First-principles data

| Formula | Space group | System | Theory | Volume [Å³ per atom] | experiment |
|---|---|---|---|---|---|
| AuAgIn<sub>3</sub>Sn | Pmm2 | at 4.5 GPa | HSE06 | 22.9 | - |
| SrGa2Te4 | Cccm | - | HSE06 | 33.6 | volume 32.54 Å³/atom (diffraction) |